DFT results

O3-NaRhO2 in R-3m, +1% biaxial strain in the (11-20) plane
functional: GGA-PBE
cell volume per atom: 11.4 Å³/atom
experimental value: unstrained NaRhO2 (R-3m): volume 10.75 Å³/atom (diffraction)

CaZn2Sb2 in P-3m1, +2% biaxial strain in the (0001) plane
functional: r²SCAN
remark: doubtful
near-Fermi-level density of states (DOS, window half-width ≈ 0.2 eV): 0.027 states/eV per atom

MgZnO₂ in P-4m2, No. 115, (100) plane strained biaxially by -1%
functional: CHGNet 0.3.0 (machine-learned potential)
cell volume per atom: 12.2 Å³/atom

MgHgS2 in P-4m2, -3% uniaxial strain along [001], other dimensions held
functional: GGA-PBEsol
average electron effective mass: 0.15 m_e

InAlP2 in P-4m2
functional: GGA-PBEsol
ρ_calc: 3.713 g cm⁻³
average distance from each atom to its closest neighbor: 2.436 Å
a: 4.009 Å
cell parameter along the c axis: 11.34 Å
average distance from the In site to its 4 nearest neighbors: 2.523 Å

W₃Ta in P4₂/mmc, No. 131
functional: MACE-MPA-0 (machine-learned potential)
Hill shear modulus: 84.01 GPa
Hill-averaged Young's modulus: 227.4 GPa
elastic tensor component C11: 470.9 GPa
elastic tensor component C12: 163.6 GPa
elastic tensor component C13: 164.9 GPa
elastic tensor component C33: 401.3 GPa

GaP (gallium monophosphide), P = 4 GPa
functional: B3LYP
theoretical lowest direct bandgap: 3.460 eV
experimental value: GaP (F-43m) at ambient pressure: smallest direct gap 2.77 eV (298 K, spectroscopic ellipsometry)

α-nickel sulphide, under uniaxial strain of -1.6% in the [1-100] direction
functional: GGA-PBEsol
remark: doubtful
mean magnitude of the group velocity on the Fermi surface: 3.391 10⁵ m/s

L12 Pd₃Au in Pm-3m, No. 221
functional: GGA-PBEsol
ρ_calc: 14.17 g cm⁻³
average distance from each atom to its closest neighbor: 2.776 Å
a: 3.926 Å
average distance from Pd to its 12 nearest neighbors: 2.776 Å
average distance from Au to its 12 nearest neighbors: 2.776 Å

zinc blende beryllium telluride, (001) plane strained biaxially by +0.8%
functional: GGA-PBEsol
longitudinal wave velocity of the polycrystalline aggregate: 4.712 km/s
speed of sound (shear waves, polycrystal): 2.828 km/s
θD from elastic constants: 331.2 K

Li2O in Fm-3m, +1.5% shear strain between [001] and [110]
functional: PET-OMat-S (machine-learned potential)
remark: without LO-TO splitting
maximum zone-center phonon frequency (no LO-TO splitting): 528 1/cm
experimental value: unstrained Li2O (antifluorite, Fm-3m): highest zone-centre phonon 520 cm⁻¹ (powder, Raman spectroscopy)

TiRuNiAl in P4mm
functional: GGA-PBEsol
ΔEf: -0.67 eV atom⁻¹

cubic boron monoarsenide
functional: GGA-PBEsol
a: 4.775 Å
ρ_calc: 5.232 g cm⁻³
average distance from each atom to its closest neighbor: 2.067 Å
average distance from B to its 4 nearest neighbors: 2.067 Å
experimental value: a = 4.78 Å (powder X-ray diffraction), density 5.22 g/cm³

TiW2CN2 in P-6m2
functional: SevenNet-0 (machine-learned potential)
cell volume per atom: 10.3 Å³/atom

YB₂ (yttrium diboride) in I4/mmm, No. 139
functional: GGA-PBE
theoretical E_gap: 0.00 eV
experimental value: YB2 (P6/mmm): band gap 0 eV (metallic, no gap)

AlN (aluminium nitride), P = 20 GPa
functional: DFT-LDA
Hill shear modulus: 121.7 GPa
Hill-averaged Young's modulus: 319.7 GPa
elastic tensor component C11: 471.5 GPa
elastic tensor component C12: 226.8 GPa
elastic tensor component C13: 191.9 GPa
experimental value: AlN (P63mc) at ambient pressure: shear modulus 127 GPa (ceramic, hot pressed, 1% porosity), C11 410 GPa; AlN (hexagonal, P63mc) at ambient pressure: Young's modulus 350 GPa (ceramic, approximate); AlN (wurtzite, P63mc) at ambient pressure: C12 140 GPa (300 K), C13 100 GPa (300 K)

fluorite-type strontium dichloride, (110) plane strained biaxially by +0.5%
functional: GW (G0W0 from PBE)
theoretical lowest direct bandgap: 8.085 eV
experimental value: unstrained SrCl2 (Fm-3m): band gap 7.5 eV

NaHF2 in R-3m, at 2 GPa
functional: PBE0
theoretical lowest direct bandgap: 10.18 eV

AlAs (aluminium arsenide), under uniaxial strain of -0.5% in the [111] direction
functional: HSE06@PBE
theoretical lowest direct bandgap: 2.796 eV
experimental value: unstrained AlAs (F-43m): smallest direct gap 3.02 eV (298 K, at zone centre)

Nb₂WCN₂ in P3m1, No. 156
functional: GGA-PBE
cell volume per atom: 10.8 Å³/atom

Ir₃Rh in Pm-3m, No. 221
functional: r²SCAN
near-Fermi-level density of states (DOS, window half-width ≈ 0.4 eV): 1.038 states/eV per atom
alloy formation energy referenced to the Fm-3m phases of iridium and rhodium: -12.79 meV/atom

CsK3F4 in Pm-3m
functional: r²SCAN
remark: doubtful: it includes the strain energy of another functional's geometry
mixing enthalpy with respect to Fm-3m CsF and Fm-3m KF: 58.98 meV/atom

ZrSiC₂ in P6₃mc, No. 186
functional: PET-OMAD-S (machine-learned potential)
softest optical mode frequency at q = 0 (negative if unstable): 59.89 1/cm

VZrTiN3 in I4mm
functional: GGA-PBEsol
softest optical mode frequency at q = 0 (negative if unstable): 165.1 1/cm